Calculated properties

Formula & Space group & System & lab value & Method & Remark & Result \\
\hline
TaRhAl$_2$ & #123 & (110) slab, film thickness 16.5 Å & - & SOGGA & - & calculated band-gap energy 0.00 eV \\
B7N4P3 & Imm2 & - & - & SevenNet-l3i5+D3(BJ) (machine-learned potential) & doubtful: it relaxed to a cell whose proportions differ from the given one's by over 8% & VRH shear modulus G 167.3 GPa; modulus of elasticity (Hill average) 411.9 GPa; ν$_H$ 0.231; theoretical Vickers hardness (H$_v$, empirical model) 25.26 GPa \\
Pt3Cu5 & R-3m & - & - & r2SCAN+D3(BJ) & - & electronic DOS in a window of about ±0.4 eV centered on the Fermi energy 0.479 states/eV per atom \\
VW$_4$CN$_4$ & #156 & N-site As (As$_{N}$) (site 4 of 4), substitution level 1/16 & - & r2SCAN+SOC & - & electronic DOS in a window of about ±0.4 eV centered on the Fermi energy 0.337 states/eV per atom \\
Cu3SbSe4 & I-42m & Pb substituting for Cu (site 2 of 2), 16.7% Pb & - & r2SCAN & - & electronic DOS in a window of about ±0.4 eV centered on the Fermi energy 0.531 states/eV per atom \\
Ba$_3$Au$_2$Zn$_2$P$_4$ & #164 & neutral missing Au atom (v$_{Au}$), periodic cell with 33 atoms & - & r2SCAN & - & avg. 1NN radial relaxation around the defect (+ outward, − inward) 0.030 Å; maximum atomic displacement in the host lattice 0.155 Å \\
Au$_5$Ag$_2$ & #15 & - & - & PBEsol & - & min. optical phonon freq. at Γ (imag. as negative) 48.61 cm⁻¹ \\
Ba3SrAu4 & Im-3m & neutral Au vacancy, 32-atom cell & - & r2SCAN & - & avg. 1NN radial relaxation around the defect (+ outward, − inward) 0.049 Å; maximum atomic displacement in the host lattice 0.087 Å \\
Y$_2$FeIrGa$_4$ & #38 & - & - & PBEsol & not the ground state & electronic DOS in a window of about ±0.2 eV centered on the Fermi energy 0.784 states/eV per atom; spin polarization around the Fermi energy -29.31 %; VRH shear modulus G 43.18 GPa; modulus of elasticity (Hill average) 114.2 GPa; max. atomic spin moment m$_s$ 1.860 μB; ν$_H$ 0.323 \\
ordered Hf$_{0.75}$Ti$_{0.25}$C & #47 & neutral missing Hf atom (v$_{Hf}$) (site 2 of 2), periodic cell with 32 atoms & - & r2SCAN & - & electronic DOS in a window of about ±0.4 eV centered on the Fermi energy 0.230 states/eV per atom \\
NaLi3B4C4 & P-6m2 & - & - & WC & doubtful: it includes the strain energy of another functional's geometry & ΔH$_{mix}$ relative to NaBC (P-6m2) and LiBC (P-6m2) 26.11 meV per atom \\
IrCo2 & P-6m2 & (11-20) surface, 6.5 Å film & - & HSE06 & not the ground state; doubtful: the run may have ended in a false, metastable or unconverged electronic or spin state & spin polarization around the Fermi energy 9.33 %; max. atomic spin moment m$_s$ 2.322 μB \\
Hf$_3$Ta$_4$C$_7$ & #166 & C-site B (B$_{C}$) (site 4 of 4), doped with 14.3% boron & - & OFR2 & - & electronic DOS in a window of about ±0.4 eV centered on the Fermi energy 0.256 states/eV per atom \\
fergusonite LaNbO$_4$ & - & La-site Ta (Ta$_{La}$), substitution level 1/4 & - & TASK & - & cell spin magnetic moment 2 μB; max. atomic spin moment m$_s$ 0.776 μB \\
Mn6B2Si & Immm & neutral Si vacancy (12-fold site), 36-atom cell, from the pure elements & - & r2SCAN+rVV10 & doubtful: the cells may be in different spin or electronic states, so their differences needn't come from the stated change & E$_{form}$ -0.24 eV \\
Nb$_4$N$_5$ & #87 & Nb-site Hf (Hf$_{Nb}$), substitution level 1/16 & - & HSE12s & - & electronic DOS in a window of about ±0.4 eV centered on the Fermi energy 0.155 states/eV per atom \\
Ti3Sn & Pm-3m & Mg substituting for Ti, 1 in 24 & - & r2SCAN & - & electronic DOS in a window of about ±0.4 eV centered on the Fermi energy 1.291 states/eV per atom \\
Y$_3$Zn$_2$Si$_4$ & #12 & - & - & PBEsol & - & B$_0$ 99 GPa \\
Ga$_2$SeTe$_2$ & #9 & - & - & PBEsol & - & V/N 29.0 Å³ per atom \\
In$_2$Ga$_3$BAs$_6$ & #6 & - & - & PET-OMAD-S (machine-learned potential) & - & ΔE$_f$ -0.11 eV atom⁻¹ \\
MoPt$_3$Cu$_2$ & #123 & (101) slab, film thickness 8.0 Å & - & HSE06 & doubtful: it includes the strain energy of another functional's geometry & surface energy 2.17 J/m² \\
Pt3CuAl6 & P3m1 & (11-20) surface, 6.3 Å film & - & HSE06 & - & workfunction 4.66 eV \\
HfTaSi & P4/nmm & - & - & SCAN+rVV10 & - & electronic DOS in a window of about ±0.2 eV centered on the Fermi energy 0.387 states/eV per atom \\
cubic perovskite BaZrO$_3$ & - & O-site P (P$_{O}$), doped with 4.17% phosphorus & undoped BaZrO3 (perovskite, Pm-3m): band gap = 5.0 eV (powder, optical spectroscopy) & PBEsol & - & calculated largest eigenvalue gap in the neighborhood of the Fermi level 1.373 eV; calculated energy separation between the highest filled and lowest empty states 0.176 eV \\